Calculated properties

compound; space group; system; expt.; theory; remark; result
LuTaO4; P2/c; -; -; PBE; -; "shortest distance from Lu to its first shell of neighbours 2.187 Å; longest distance from Lu to its first shell of neighbours 2.296 Å"
Sn3S2Te; I4/mmm; -; -; LDA; -; computed band gap 0.00 eV
Ni2Cu2N; P4/mmm; -; -; HSE06; -; net moment 0.19 μB per atom
MoW3Se8; Pmm2; +3% biaxial strain in the (010) plane; -; GFN1-xTB (tight binding); -; mean electron mass 0.86 electron masses
CdZnIn4O8; F-43m; -; -; PBEsol; -; volume 13.2 Å³ per atom
SnSi5C6; Pm; -; -; PBE0@PBE; -; computed band gap 2.42 eV
Cu2AsBr; R3m; -; -; LDA (VWN); -; computed band gap 0.00 eV
ZnPdAu3Co3; P4mm; on the lattice of Co3Pt3PdZn; -; PBEsol; -; net moment 0.66 μB per atom
Ge2BiSbSe5; R3m; -1% biaxial strain in the (0001) plane; -; rev-vdW-DF2; -; volume 26.0 Å³ per atom
SnVS2Se2; P3m1; +2.25% biaxial strain in the (0001) plane; -; rev-vdW-DF2; -; net moment 0.17 μB per atom
K3BrI2; P-3m1; -; -; MACE-MPA-0 (machine-learned potential); -; energy of formation -1.71 eV per atom
GeSi2N4; P2_1/m; +2% uniaxial strain along [010]; -; HSE06@PBE; -; computed smallest direct gap 5.283 eV
cubic cesium lead bromide; -; +2.4% uniaxial strain along [110], other dimensions held; unstrained CsPbBr3 (Pnma): hole mass = 0.24 m_e (single crystal, angle-resolved photoelectron spectroscopy); PBEsol; -; "hole mass (harmonic mean over directions) 0.146 m_e; energy relative to the unstrained cell 2.251 meV/atom; uniaxial stress, positive in tension 0.767 GPa"
In2Al2S5O; C2; -1% uniaxial strain along [100]; -; PBE; -; computed smallest direct gap 0.762 eV
SnTiSr2O6; P4/mmm; -; -; HSE06; -; computed band gap 3.40 eV
CdCl2-type magnesium chloride; -; at 4 GPa; MgCl2 (R-3m) at ambient pressure: refractive index = 1.59 (298 K); PBE+D3(BJ); -; "lowest optical phonon at the zone centre (negative if imaginary) 175.6 cm⁻¹; mean electronic relative permittivity 3.119; long-wavelength refractive index (mean over directions) 1.766; birefringence (extraordinary less ordinary index) -0.031"
SnIn4Cu5; Cm; -; -; PET-OMat-S (machine-learned potential); -; volume 18.5 Å³ per atom
AlGa2N3; P6_3mc; -; -; PET-OMat-S (machine-learned potential); -; volume 11.4 Å³ per atom
GaInTe2; -; sheet; -; PBE0@PBE; doubtful; ionization potential 6.07 eV
Co2PtPd; Pmmm; -; -; PBEsol; -; net moment 1.10 μB per atom
Al4Ni2CoRu; R-3m; -1.6% biaxial strain in the (0001) plane; -; revPBE; -; net moment 0.14 μB per atom
HgPbS2; R-3m; at 4 GPa; -; PET-OMAD-S (machine-learned potential); without LO-TO splitting; top optical phonon 248 cm⁻¹
GeSi3; P3m1; -1.2% biaxial strain in the (0001) plane; -; PBE; -; "energy relative to the unstrained cell 4.115 meV/atom; mean in-plane stress, positive in tension -2.597 GPa"
Si2GeO6; C222; +2.4% biaxial strain in the (100) plane, other dimensions held; -; LDA; -; computed smallest direct gap 3.968 eV